First-principles data

HSE06 predicts that BeZnSeTe (Pmm2) (+1% uniaxial strain along [001]) has a computed smallest direct gap of 2.318 eV. HISS gives TaW3 (Immm) (+2% biaxial strain in the (001) plane) a computed band gap of 0.0 eV. PBEsol predicts that MgZn5S4Te2 (P3m1) has a volume of 23 Å³/atom. r²SCAN predicts that YLu5WO12 (P1) has a static permittivity of 24. As measured, MgCu2SiS4 (Pmn21) has a band gap of 3.2 eV (orthorhombic). r2SCAN+D4 predicts that wurtzite-stannite MgCu2SiS4 has a computed band gap of 2.2 eV. PBEsol+D3(BJ) gives RbAgBr2 (P4/nmm) a lowest optical phonon at the zone centre (negative if imaginary) of 21.54 cm⁻¹. HSE06+D3 gives arsenic oxychloride (AsOCl) (P4/nmm) a volume of 16 Å³/atom. HSE06 gives LiRh2Ga (Fm-3m) a volume of 13 Å³/atom. HSE06 gives In2BiSbS6 (Pmn21) (+1.5% biaxial strain in the (100) plane, other dimensions held) (remark: without LO-TO splitting) a top optical phonon of 343 cm-1. PET-OMAD-S (machine-learned potential) gives Al2BiPTe4 (P2/m) a volume of 26 Å³/atom. HSE06 predicts that Cs2PbCl2At2 (I4/mmm) has a computed band gap of 3.1 eV. r²SCAN predicts that AuAg3 (I4/mmm) (-2% biaxial strain in the (001) plane) has a strain normal to the (001) plane of 2.961 %. r²SCAN gives ordered W0.25Mo0.75S2 (P-6m2) a hole mass (harmonic mean over directions) of 0.739 m_e. optB88-vdW gives Na2PdH6 (Fm-3m) (+2% uniaxial strain along [001]) an energy relative to the unstrained cell of 0.030 meV/atom and a uniaxial stress, positive in tension of 0.732 GPa. PBEsol+D3 gives Rb4AuHCl2 (P2/m) an energy of formation of -1.0 eV/atom. rVV10+U gives Ba3Eu3Ca2Mg4 (I4/mmm) (remark: not the ground state) a density of states within about 0.4 eV of the Fermi level of 1.086 states/eV per atom, a spin polarisation near the Fermi level of 4.26 % and a largest spin moment on one atom of 6.767 μB. Experiment gives CaH2 (Pnma) a volume of 12.23 Å³/atom (293 K, diffraction). SCAN+rVV10 gives CaH2 (Fm-3m) a volume of 13 Å³/atom. HSE06 gives BeHg4Se5 (I-4) (remark: without LO-TO splitting) a top optical phonon of 442 cm-1. HISS+SOC gives Ba2Zn3Si (P-6m2) a volume of 28 Å³/atom. B1WC predicts that Mg2PtO4 (Cmmm) has a computed band gap of 3.6 eV. PET-OMAD-S+D3(BJ) (machine-learned potential) predicts that BaAu2O4 (I41/a) (+2.4% uniaxial strain along [001], other dimensions held) has an energy relative to the unstrained cell of 6.090 meV/atom and a uniaxial stress, positive in tension of 5.471 GPa. PBEsol predicts that WHfSi2 (P21/m) (remark: without LO-TO splitting) has a top optical phonon of 444 cm-1. Experimentally, RuAl (Pm-3m) has a Poisson's ratio of 0.28 (polycrystal, experimental column of Table 8). PBEsol predicts that ruthenium aluminide (RuAl) (R-3m) has an elastic constant C33 of 404.9 GPa, an elastic constant C44 of 104.5 GPa, a Poisson's ratio (Hill average) of 0.278, a longitudinal speed of sound in a polycrystal of 6.816 km/s, a transverse speed of sound in a polycrystal of 3.779 km/s and an elastic Debye temperature of 530.5 K. HSE06 gives CsInSe2 (C2/c) a computed smallest direct gap of 2.971 eV. PBEsol predicts that ZrAg2In (P4mm) has a volume of 19 Å³/atom. r²SCAN gives MnWF6 (R-3) a net moment of 0.4 μB/atom. SevenNet-0 (machine-learned potential) gives KCo2P2 (I4/mmm) a volume of 18 Å³/atom. PBEsol gives Sr3Sc2Au2O5Se2 (I4/mmm) an energy of formation of -2.4 eV/atom. PBEsol gives Rb2CaMgAs2 (P-4m2) a lowest optical phonon at the zone centre (negative if imaginary) of 62.91 cm⁻¹. HSE06 predicts that TaNbCu3Al3 (P4mm) (+1.5% biaxial strain in the (001) plane) has a lowest optical phonon at the zone centre (negative if imaginary) of 110.5 cm⁻¹. Measurements on unstrained HfO2 (P21/c) find a volume of 11.53 Å³/atom (diffraction). BEEF-vdW gives anatase hafnium oxide (I41/amd) (+1% uniaxial strain along [001]) a volume of 14 Å³/atom. rVV10 predicts that Ca2LaC2 (R-3m) has a density of states within about 0.2 eV of the Fermi level of 1.586 states/eV per atom.